| formula | symmetry | system | lab value | functional | remark | result |
|---|---|---|---|---|---|---|
| CuGaSe2 doped to 10^16 cm⁻³ with phosphorus and prepared at a growth temperature of 950 °C, a copper share of 1 and an anion share of 0.5 | - | - | - | Our DFT code (r2SCAN) | in holes, at the solubility limit | log10 of the maximum achievable doping in cm⁻³ 20.73 |
| K2HfI6 | P-3 | - | - | HSE | - | calculated Eg 3.19 eV |
| CuI doped to 10^19.25 cm⁻³ with sodium and grown at 250 °C with the anion chemical potential a fraction 0.6 of the way from the anion-poor to the anion-rich limit | - | - | - | VASP (PBEsol with hybrid band edges) | - | log₁₀ of the free-hole density nh in cm⁻³ 18.59; acceptor transition level relative to the VBM 0.150 eV; log10 of the compensating charge concentration in cm⁻³ 17.28; log₁₀(solubility/cm⁻³) 16.31; supersaturation in energy terms 0.305 eV |
| SrYSi4N7 | P63mc | - | - | r²SCAN | - | r2SCAN-calculated ε_inf 4.71 |
| Cs2PdCl4 | I4/mmm | - | Cs2PdCl4 (P4/mmm): volume 36.76 Å³/atom (diffraction) | r2SCAN+rVV10 | - | cell volume per atom 36.0 Å3/atom |
| H3CO–Si–Si(NH)–H surface dimer | - | - | - | VASP (PBE, initial state) | - | O 1s core-level shift -0.01 eV; 2p core-level shift (CLS) of the right-hand silicon atom 0.08 eV |
| W2TcSn (111) surface | Fm-3m | another cut | - | r2SCAN+rVV10 | perhaps lowered by a distortion | surface energy 2.14 J/m^2 |
| CaYPtGe | Amm2 | - | - | r²SCAN | - | ΔEf -0.97 eV/atom |
| VV⁰ in 3C-SiC at (−0.5, −0.5, −0.5)% strain | - | - | - | VASP (PBE) | - | zero-field splitting D 1680 MHz; rhombic zero-field splitting parameter E 0.271 MHz; Fermi contact hyperfine coupling a of ¹³C at C1 50.8 MHz; b(¹³C) at C1 21.1 MHz |
| CuCrVO7 | P1 | - | - | r2SCAN+U | - | ΔEf -1.51 eV/atom |
| Na2PtGa | F-43m | - | - | r2SCAN+rVV10 | - | net magnetization 0.00 μ_B/atom |
| Zr on nitride planes Al·Al·Al·Al·Al·Al·Ga·Ga·Ga on GaN at −1.5% strain, In in channel plane 2 | - | - | - | GGA-PBEsol | planes in order from the GaN | two-dimensional carrier density n2D 12.4 10¹²/cm²; φb,mean 1.61 eV; minimum nitride-plane buckling Δz_min 0.59 Å; depth of the two-dimensional electron gas 3.63 Å; subband splitting ΔE 0.962 eV |